First-principles data

* tetragonal ordered Mg0.5Hg0.5Se (#115), (001) in-plane biaxial strain of +3.6%, no out-of-plane cell relaxation: WC wavenumber of the lowest-lying optical phonon at the Brillouin zone centre (negative if imaginary) 44.80 cm-1
* cubic YCo4Ga (#216), -3% uniaxial deformation along [001], cell otherwise fixed: DFT-r2SCAN (remark: without LO-TO splitting) top zone-centre optical mode 313 cm-1
* Rb2K3AgO2Te (Pmm2), +1% biaxial strain in the (100) plane: DFT-r2SCAN (remark: without LO-TO splitting) top zone-centre optical mode 524 cm-1
* orthorhombic Ti3Ru (#71), +2% (001) biaxial strain: DFT-PBEsol wavenumber of the lowest-lying optical phonon at the Brillouin zone centre (negative if imaginary) 167.5 cm-1
* La6Zn4AlGa (I4/mmm): DFT-PBEsol average volume per atom 25 A^3/atom
* Cs2K2Mg4SbP3 (I4mm): PET-OMat-S (machine-learned potential) wavenumber of the lowest-lying optical phonon at the Brillouin zone centre (negative if imaginary) 40.62 cm-1
* Mg2C3 (C2/m), -1.5% biaxial strain in the (100) plane: DFT-HSE06 cell parameter a 4.852 angstrom, b 4.596 angstrom, cell parameter along the c axis 4.932 angstrom, ρ 2.637 g/cc, avg. NN distance r_NN 1.680 angstrom, minimum first-shell distance around C 1.317 angstrom [observed: Mg2C3 (C2/m): a = 4.831, b = 4.7 Å (synchrotron powder X-ray diffraction, on the paper's own axes); unstrained Mg2C3 (β, monoclinic, C2/m): density = 2.58 g/cm³]
* orthorhombic SrAl2Te4 (#66): AM05 (remark: doubtful: it includes the strain energy of another functional's geometry) E_form -0.8 eV atom⁻¹
* cubic NiSi (#225): PBEsol+DMFT largest persistent d-electron local moment in the paramagnet 0.024 μ_B, largest instantaneous d-shell moment m_inst 0.968 μ_B, m*/m_band 1.109
* Cs2Na3LiAsP (Pm): SG4 (remark: doubtful) hole effective mass (harmonic mean over directions) 0.987 m_0
* TaSe2 (R-3m), -2.25% uniaxial strain along [11-20]: HSE06+D3(BJ) average volume per atom 20 A^3/atom [observed: unstrained TaSe2 (P63/mmc): volume = 21.58 Å³/atom (diffraction)]
* monoclinic Pb2HgO2I2 (#12): r²SCAN+rVV10 (remark: doubtful) mean Hg-site bond distance (CN = 2) 2.071 angstrom
* orthorhombic PrIrPt (#74), -1% uniaxial deformation along [100]: DFT-PBEsol (remark: without LO-TO splitting) top zone-centre optical mode 234 cm-1
* monoclinic LiCuGa2Se3S (#8): DFT-r2SCAN average volume per atom 21 A^3/atom
* Sr2NbO4 (I4/mmm): MACE-MPA-0 (machine-learned potential) average volume per atom 15 A^3/atom
* BaMg2AgAu (I4mm): DFT-r2SCAN electron-phonon resistivity at 300 K 15 μΩ-cm
* orthorhombic ordered Hf0.125Ti0.125Zr0.75 (#65): DFT (LDA) density of states N(E) averaged over approximately E_F ± 0.2 eV 1.572 states/eV per atom
* rhombohedral CaIrGaAl (#160): DFT-PBEsol electron-phonon resistivity at 300 K 21 μΩ-cm
* tetragonal HfRu2Si2 (#139): MS0 E_form -0.7 eV atom⁻¹
* CaMg5As4 (P-3m1), -3% biaxial strain in the (10-10) plane: r²SCAN-L computed band gap 1.2 eV
* tetragonal YTiIr2Al (#119): r²SCAN+rVV10 density of states N(E) averaged over approximately E_F ± 0.2 eV 0.686 states/eV per atom
* Mo2Ag2Cu (I4mm), +0.8% uniaxial strain along [001]: MACE-MPA-0 (machine-learned potential) wavenumber of the lowest-lying optical phonon at the Brillouin zone centre (negative if imaginary) 70.01 cm-1
* cubic LiZnN (#216): DFT-PBEsol cell parameter a 4.859 angstrom, ρ 4.997 g/cc, avg. NN distance r_NN 2.104 angstrom [observed: a = 4.877 Å (fluorite type), density = 4.61 g/cm³ (antifluorite type)]
* MgZnAl (I4mm): rev-vdW-DF2 E_form 0.0 eV atom⁻¹
* monoclinic ordered SrSnAs0.75P0.25 (#8): DFT-r2SCAN density of states N(E) averaged over approximately E_F ± 0.4 eV 0.436 states/eV per atom, highest zone-center phonon frequency of the computed cell 275.8 cm-1
* rhombohedral Sr2IrGe (#160): DFT-PBEsol (remark: without LO-TO splitting) top zone-centre optical mode 227 cm-1
* tetragonal Zr2GeTiO8 (#82): DFT-r2SCAN (remark: without LO-TO splitting) top zone-centre optical mode 789 cm-1
* Sr5Se4Te (Immm), +3.6% uniaxial strain along [001]: DFT-PBEsol wavenumber of the lowest-lying optical phonon at the Brillouin zone centre (negative if imaginary) 56.90 cm-1, average ε_∞ 5.556, isotropically averaged refractive index n(λ → ∞) 2.357
* rhombohedral Au3TaSSe3 (#160): DFT-r2SCAN wavenumber of the lowest-lying optical phonon at the Brillouin zone centre (negative if imaginary) 23.03 cm-1
* TiO2(B) (#12): DFT (LDA) computed min. direct gap 3.026 eV [observed: TiO2 (anatase, I41/amd): smallest direct gap = 3.5 eV]
* Hg2SnPbAs4 (I-42m): DFT (LDA) incompressibility 57 GPa
* monoclinic K2Li2PbO4 (#12): DFT-PBEsol (remark: doubtful) hole effective mass (harmonic mean over directions) 2.809 m_0